{"formula": "InSrGeH", "sg": "P3m1", "xc": "r2SCAN+rVV10", "theoretical Eg (direct) [eV]": 0.96}
{"formula": "Lu₂Te₃", "sg": "Fddd", "xc": "HSE", "theoretical Eg (direct) [eV]": 1.11}
{"formula": "CuSiBS₄", "sg": "I4̄", "xc": "HSE", "theoretical Eg (direct) [eV]": 2.35}
{"formula": "RbKAl2Ge2", "sg": "P-3m1", "xc": "r²SCAN", "theoretical Eg (direct) [eV]": 0.77}
{"formula": "KSiBO4", "sg": "P31c", "xc": "HSE", "theoretical Eg (direct) [eV]": 7.31}
{"formula": "K2BiF5", "sg": "Cmcm", "xc": "HSE", "theoretical Eg (direct) [eV]": 6.45}
{"formula": "ScBaKSi₂O₇", "sg": "P2₁/m", "xc": "r²SCAN", "theoretical Eg (direct) [eV]": 5.50}
{"formula": "Rb₂SF₆", "sg": "Fm3̄m", "xc": "HSE", "theoretical Eg (direct) [eV]": 5.19}
{"formula": "CaH₂S₂", "sg": "P3̄m1", "xc": "r²SCAN", "theoretical Eg (direct) [eV]": 4.39}
{"formula": "LiMgN", "sg": "Pnma", "xc": "HSE", "theoretical Eg (direct) [eV]": 3.48, "observed": "LiMgN (alloy, Fm-3m): band gap 3.3 eV"}
{"formula": "NdZnAsO", "sg": "R-3m", "xc": "GGA-PBEsol", "remark": "4f levels left out", "theoretical Eg (direct) [eV]": 0.97, "observed": "NdZnAsO (P4/nmm): band gap 1.9 eV (optical)"}
{"formula": "Sc₂CBr₂", "sg": "R3̄m", "xc": "HSE", "theoretical Eg (direct) [eV]": 2.01}
{"formula": "KIO3", "sg": "R3c", "xc": "r²SCAN", "theoretical Eg (direct) [eV]": 3.35, "observed": "KIO3 (P1): optical gap 4.02 eV (single crystal, 298 K, optical absorption edge)"}
{"formula": "ottemannite Sn2S3", "sg": "Pnma", "xc": "HSE", "theoretical Eg (direct) [eV]": 1.32}
{"formula": "Al₃BiO₆", "sg": "P3̄", "xc": "HSE", "theoretical Eg (direct) [eV]": 4.67}
{"formula": "Zn3Te2I2", "sg": "I-42d", "xc": "r2SCAN+rVV10", "theoretical Eg (direct) [eV]": 2.30}
{"formula": "KP₄N₇", "sg": "Pmn2₁", "xc": "HSE", "theoretical Eg (direct) [eV]": 5.66}
{"formula": "Ca2BiVO6", "sg": "Cmc21", "xc": "HSE", "theoretical Eg (direct) [eV]": 4.21}
{"formula": "antimonselite (Sb₂Se₃)", "xc": "HSE", "theoretical Eg (direct) [eV]": 1.43, "observed": "smallest direct gap 1.17 eV (orthorhombic, 298 K)"}
{"formula": "ThS₂", "sg": "Fm3̄m", "xc": "r2SCAN+rVV10", "theoretical Eg (direct) [eV]": 2.96}
{"formula": "CuLa₃GeS₇", "sg": "P6₃", "xc": "HSE", "theoretical Eg (direct) [eV]": 2.92, "observed": "band gap 2.57 eV"}
{"formula": "KLuS2", "sg": "R-3m", "xc": "HSE", "theoretical Eg (direct) [eV]": 4.26}
{"formula": "scheelite-type HfGeO₄", "xc": "HSE", "theoretical Eg (direct) [eV]": 6.36}
{"formula": "Sc₂CCl₂", "sg": "R3̄m", "xc": "HSE", "theoretical Eg (direct) [eV]": 2.03}